Formula; Space group; System; lab value; Functional; Remark; Result
K2NiF4-type Ca2GeO4; I4/mmm; -; -; PBEsol; doubtful: it relaxed to a cell whose proportions differ from the given one's by over 8%; harmonic average of the effective mass of holes over crystal directions 1.219 m0
Ir₅Al₆; C2/m; Cd_Al center (12-fold site), 1 in 18; -; r²SCAN; -; "lattice parameter a 7.239 angstrom; cell length b 12.80 angstrom; length of lattice vector c 4.230 angstrom; mean dopant-site bond length (CN = 12) 2.841 angstrom; relative change in mean atomic volume 1.312 %"
SrBi2O6; P-31m; Ge substituting for Bi, 1 in 6; -; PBEsol; -; energy of substitution -0.87 eV
Hf₂Pt₂InSb(110); I4̄2d; 6.7 Å film; -; r²SCAN+D3(BJ); -; theoretical band-gap energy 0.00 eV
V₂Pd₅(001); C2/c; 10.5 Å film; -; HISS; -; theoretical band-gap energy 0.00 eV
Zr₃TiMo₂N₆; P1̄; V_N× center (next to 2 Mo, 1 Ti and 3 Zr), 36-atom cell; -; r²SCAN; -; "mean radial displacement of the defect's first coordination shell (positive outward) -0.009 angstrom; displacement d_max of the most displaced host atom 0.182 angstrom"
MnGaAlO₄; Cmcm; Ga_Mn× center, 28-atom cell; -; HSE06; "not the ground state; doubtful: the moment doesn't fit the electron count, so bands are partly filled on this k-mesh"; "theoretical widest band gap in the vicinity of the Fermi level 1.883 eV; theoretical HOMO-LUMO gap 0.000 eV; total spin magnetic moment of the cell 15 Bohr magnetons; maximum site-projected spin moment 4.450 Bohr magnetons"
ScHfCo₂; P4/mmm; -; -; MS1; -; magnetic moment 0.32 μB/atom
Sc₄Co₃Cu; P4/mmm; -; -; PBEsol; -; magnetic moment 0.02 μB/atom
GeSc₂Te₄(100); I4̄m2; 5.8 Å film; -; r²SCAN; -; theoretical band-gap energy 0.93 eV
WMo₂Cr; P4mm; -; -; PET-OMat-S (machine-learned potential); -; cell volume per atom 14.9 Å³ per atom
SrCa3Ge2; Pmc21; (110) surface, 12.8 Å film; -; r²SCAN; -; surface energy γ 0.75 J/m2
Sr₃CaZn₂; P4/mmm; -; -; PBEsol; -; frequency of the lowest Γ-point optical mode (negative values denote imaginary frequencies) 49.12 1/cm
Au₈Sn(001); I4/mmm; 6.1 Å film; -; LDA; -; work function φ 4.93 eV
HfTa₂MoC₃; R3m; -; -; SCAN+rVV10; doubtful: it includes the strain energy of another functional's geometry; enthalpy of formation -0.55 eV atom⁻¹
HfZrS₂Se₂; -; 2D slab; -; r²SCAN+D3(BJ)-ATM; -; conduction band minimum below the vacuum level 5.05 eV
clinopyroxene NaFeGe₂O₆; -; V_Fe× center, 40-atom cell; -; r²SCAN; not the ground state; "total spin magnetic moment of the cell 12 Bohr magnetons; maximum site-projected spin moment 3.887 Bohr magnetons"
SrCaPd₄In₂; P6̄m2; -; -; r²SCAN; -; near-Fermi-level density of states (DOS, window half-width ≈ 0.4 eV) 0.441 states/eV per atom
CaAuAl2; Cmcm; -; -; r²SCAN; -; near-Fermi-level density of states (DOS, window half-width ≈ 0.4 eV) 0.299 states/eV per atom
Nb₄Rh₅As₅; I4̄; Sb_As center (8-fold site), 1 in 15; -; r²SCAN+D3(BJ)-ATM; -; energy of substitution 0.16 eV
Sr3ScTa2O9; P-3m1; neutral Sr vacancy (site 2 of 2), 30-atom cell, from the pure elements; -; LDA; doubtful: it includes the strain energy of another functional's geometry; defect formation enthalpy ΔHf 3.23 eV
In₂AlBSb₄; Amm2; -; -; r²SCAN; -; "lattice parameter a 4.317 angstrom; cell length b 8.656 angstrom; length of lattice vector c 12.48 angstrom; density 5.373 g cm⁻³; average nearest-neighbor distance 2.541 angstrom; mean nearest-neighbor distance dNN(Sb) 2.465 angstrom"
Ru4PdSi5; P4/mmm; -; -; mBEEF; -; near-Fermi-level density of states (DOS, window half-width ≈ 0.2 eV) 0.179 states/eV per atom
ZnAlNO; Pca2₁; C_N center, 1 in 8; -; PBEsol; -; theoretical HOMO-LUMO gap 0.272 eV
Ra₂ScWO₆; Fm3̄m; V_Ra× center, 40-atom cell, from the pure elements; -; r²SCAN; -; defect formation enthalpy ΔHf 3.00 eV
CuGaSn₃O₈; Cm; V_Sn× center (site 2 of 2), 26-atom cell, from the pure elements; -; HSE06; doubtful: it includes the strain energy of another functional's geometry; defect formation enthalpy ΔHf 7.97 eV
Mg3HfPd4; P4/mmm; -; -; r²SCAN; -; near-Fermi-level density of states (DOS, window half-width ≈ 0.4 eV) 0.461 states/eV per atom
Cd₂STe(010); Pmc2₁; 22.5 Å film; -; HSE06; -; "average nearest-neighbor distance 2.623 angstrom; film thickness (nucleus to nucleus) 20.76 angstrom; minimum interatomic distance 2.560 angstrom"
Mo₄CoGaS₈; F4̄3m; -; -; HSE06; doubtful: the cell's symmetry or starting geometry may have kept it from a lower structure; theoretical band-gap energy 0.00 eV
B2 VRu; Pm3̄m; As_V center, 1 in 16; -; PBEsol+DMFT; -; "largest screened d-shell local moment in the paramagnetic phase 0.770 Bohr magnetons; largest instantaneous d-electron local moment 1.975 Bohr magnetons"
Sr₄CaTe₅; I4/mmm; -; -; LDA; -; theoretical band-gap energy 1.93 eV
Sr2SnO4; Cmce; W substituting for Sr, 1 in 8; undoped Sr2SnO4 (Cmce): optical gap 4.6 eV (roughly, at an unstated temperature, by optical absorption); rVV10; -; "theoretical widest band gap in the vicinity of the Fermi level 1.197 eV; theoretical HOMO-LUMO gap 1.197 eV"